At the MACE-MPA-0 (machine-learned potential) level, trigonal SnGeSi2S8 in P3 shows a volume of 33 Å³/atom.
At the PET-OMat-S (machine-learned potential) level, In4GaAlSb6 in Pm shows a volume of 34 Å³/atom.
In the lab, unstrained BaFCl (P4/nmm) shows a volume of 23.25 Å³/atom (diffraction). According to AM05, zhangpeishanite (BaFCl) (-0.5% axial strain in the [110] direction) has a volume of 23 Å³/atom.
As measured, InN (P63mc) at ambient pressure has a volume of 15.39 Å³/atom (diffraction). At the PBEsol level, rock-salt indium nitride (at 10 gigapascals) shows a volume of 12 Å³/atom.
At the rev-vdW-DF2 level, trigonal SiZrSnS6 in P3m1 shows a volume of 20 Å³/atom.
At the rev-vdW-DF2 level, TaW in Cmmm (+2.4% biaxial strain in the (001) plane) shows a volume of 17 Å³/atom.
At the PBEsol level, InGa2AlSe6 in R3 (+0.8% biaxial strain in the (0001) plane) shows a volume of 22 Å³/atom.
At the PET-OMat-S (machine-learned potential) level, orthorhombic Ti3TaSi4 in Pmmm (-3% axial strain in the [100] direction) shows a volume of 15 Å³/atom.
Experiment gives PbSe (Fm-3m) a volume of 28.45 Å³/atom (120 K, diffraction). According to PW91, clausthalite (lead selenide) has a volume of 30 Å³/atom.
In the lab, Ir (Fm-3m) shows a volume of 14.15 Å³/atom (diffraction). At the MACE-MPA-0 (machine-learned potential) level, fcc Ir in Fm-3m shows a volume of 14 Å³/atom.
According to PET-OMAD-S (machine-learned potential), orthorhombic MoOS in Cmmm has a volume of 14 Å³/atom.
At the GFN1-xTB (tight binding) level, rhombohedral AlGa2In2P5 in R3m (-3.6% (0001) biaxial strain) shows a volume of 22 Å³/atom.
At the PBE level, tetragonal CoScLiH5 in P4/nmm (-3% (001) biaxial strain) shows a volume of 8 Å³/atom.
Experimentally, Al (Fm-3m) has a volume of 16.60 Å³/atom (diffraction). According to PBE, aluminum has a volume of 16 Å³/atom.
Experimentally, unstrained BaTiO3 (Amm2) has a volume of 12.87 Å³/atom (diffraction). At the PBEsol level, orthorhombic barium titanate in Amm2 (+2% axial strain in the [010] direction) shows a volume of 13 Å³/atom.
At the r²SCAN level, In4GaAlN6 in P3m1 shows a volume of 14 Å³/atom.
At the PBEsol level, ZrCoH2 in Cmmm shows a volume of 8 Å³/atom.
At the EAM (force field) level, monoclinic Al2CuPt in P2/m (-3% (001) biaxial strain) (remark: doubtful: it relaxed to a cell whose proportions differ from the given one's by over 8%) shows a volume of 14 Å³/atom.
At the PET-MAD-S 1.6 (machine-learned potential) level, orthorhombic InSc4N5 in Immm (+0.8% (010) biaxial strain) shows a volume of 12 Å³/atom.
At the rev-vdW-DF2 level, orthorhombic MgGeF4 in Pmn21 shows a volume of 12 Å³/atom.
At the GFN1-xTB (tight binding) level, orthorhombic B4N3As in Imm2 shows a volume of 10 Å³/atom.
According to PBE, cubic Pb3Ga in Fm-3m has a volume of 30 Å³/atom.
According to SevenNet-l3i5 (machine-learned potential), tetragonal PbTiSr2O6 in I4/m has a volume of 14 Å³/atom.
At the PET-OMat-S (machine-learned potential) level, monoclinic Al3Ga3In2N8 in Pm (Pm site ordering, fraction of unlike pairs = 67%) shows a volume of 12 Å³/atom.